formula & space group & system & method & remark & result & measured \\
\hline
orthorhombic Ta$_3$B$_4$ & #71 & Se$_{\mathrm{B}}$ (9-fold site), substituted fraction x = 1/20 & r2SCAN meta-GGA & - & a-axis lattice constant 3.191 Å; cell parameter along the b axis 3.314 Å; lattice parameter c 14.07 Å; average distance from the impurity site to the 2 nearest atoms 2.174 Å; relative change in mean atomic volume 3.144 % & - \\
tetragonal KTiF$_2$Cl$_2$ & #123 & neutral K$_{\mathrm{i}}$, 24-atom simulation cell & DFT (PBEsol) & - & DOS within ~0.4 eV of E$_F$ 0.389 states/eV per atom; degree of spin polarisation around E$_F$ 97.92 %; total spin magnetic moment of the cell 5 μ_B; maximum local spin moment 0.904 μ_B & - \\
orthorhombic MnRh$_6$Ga & #47 & Si$_{\mathrm{Ga}}$, substituted fraction x = 1/4 & r2SCAN meta-GGA & doubtful: it includes the strain energy of another functional's geometry & substitution energy -0.23 eV & - \\
hexagonal BaIr$_2$In$_9$ & #191 & Cd$_{\mathrm{In}}$ (10-fold site), substituted fraction x = 1/18 & vdW-DF-cx & - & DOS within ~0.4 eV of E$_F$ 0.246 states/eV per atom & - \\
orthorhombic FePtCu & #44 & - & EAM (force field) & - & B$_0$ 174 GPa & - \\
tetragonal MgLa$_2$Ge$_2$ & #127 & neutral V$_{\mathrm{Mg}}$, 30-atom simulation cell & r2SCAN meta-GGA & - & mean radial displacement of the defect's first coordination shell (positive outward) 0.088 Å; maximum host-atom displacement 0.090 Å & - \\
orthorhombic InSb$_3$S$_6$ & #36 & two-dimensional (2D) nanosheet, 1-layer & HSE06+D3 & - & ionization potential 6.37 eV & - \\
tetragonal NbPt$_9$Ga$_2$ & #123 & Cd$_{\mathrm{Ga}}$, substituted fraction x = 1/4 & DFT (PBEsol) & - & substitution energy 0.86 eV & - \\
L10 NiFe & #123 & - & r2SCAN meta-GGA & - & DOS within ~0.4 eV of E$_F$ 0.573 states/eV per atom; degree of spin polarisation around E$_F$ -56.56 %; maximum local spin moment 2.859 μ_B & NiFe (alloy, Fm-3m): ordered moment = 2.6 μB (for Fe, neutron diffuse scattering) \\
HfZrAg2 & - & (110) film, about 7 Å thick, with Nb for the outermost Zr & r2SCAN meta-GGA & - & E$_{vac}$ − E$_F$ 4.15 eV & - \\
rhombohedral Ti$_2$V$_3$Fe & #166 & neutral Ti$_{\mathrm{V}}$, 24-atom simulation cell & SG4 & - & DOS within ~0.4 eV of E$_F$ 1.161 states/eV per atom & - \\
AgCu2SbTe4 & I-42m & neutral Ag vacancy, 40-atom cell & HISS & - & DOS within ~0.4 eV of E$_F$ 0.240 states/eV per atom & - \\
hexagonal V$_4$InC$_2$Sb & #187 & Zr$_{\mathrm{V}}$ (site 2 of 2), substituted fraction x = 1/16 & r²SCAN+SOC & - & DOS within ~0.4 eV of E$_F$ 0.703 states/eV per atom & - \\
hexagonal MgMn$_5$Se$_6$ & #189 & - & DFT-LDA & doubtful: it includes the strain energy of another functional's geometry & formation enthalpy -0.04 eV/atom & - \\
Rh2CoNi5Ag4 & P1 & - & HSE06 hybrid DFT & - & theoretical band-gap energy 0.00 eV & - \\
tetragonal Ti$_8$Zn & #139 & - & DFT (PBEsol) & - & formation enthalpy -0.03 eV/atom & - \\
CdSe & Pmmn & (100) surface, 8.6 Å film & MACE-MPA-0 (machine-learned potential) & - & surface energy γ 0.23 J/m² & - \\
monoclinic SrCuMnSe$_3$ & #11 & neutral Mn$_{\mathrm{Cu}}$, 24-atom simulation cell & HSEsol & - & total spin magnetic moment of the cell 22 μ_B; maximum local spin moment 4.420 μ_B & - \\
ordered In0.25Al0.25Ga0.5P0.5Sb0.5 & P1, #1 & - & MS2 & - & hole conductivity effective mass (directional harmonic mean) 0.205 m0 & - \\
tetragonal IrSn$_4$ & #125 & - & PET-MAD-S 1.6 (machine-learned potential) & - & c$_{44}$ 36.90 GPa; isotropic Poisson ratio (VRH) 0.251; speed of sound (longitudinal, polycrystalline) 3.504 km/s; transverse sound velocity v$_t$ of the polycrystalline aggregate 2.021 km/s; Debye temperature derived from elastic moduli 234.8 K & IrSn4 (P3121): Debye temperature = 255 K (single crystal, calorimetric, low-temperature specific heat) \\
(11$\bar{2}$0)-oriented rhombohedral Mg$_2$Cd$_3$STe$_4$ surface & #160 & film thickness 6.7 Å & r2SCAN meta-GGA & - & ionization potential 5.69 eV & - \\
orthorhombic Hf$_2$ZrN & #65 & - & HSE06 hybrid DFT & - & DOS within ~0.2 eV of E$_F$ 0.323 states/eV per atom; Fermi-surface average of v$_F$ 5.287 10⁵ m/s & - \\
tetragonal Sc$_2$IrAg & #123 & Pt$_{\mathrm{Ag}}$, substituted fraction x = 1/8 & r2SCAN meta-GGA & - & substitution energy -2.27 eV & - \\
monoclinic Cd$_2$Zn$_4$SSe$_5$ & #8 & - & HSE06 hybrid DFT & - & mean atomic volume 24.4 Å³/atom & - \\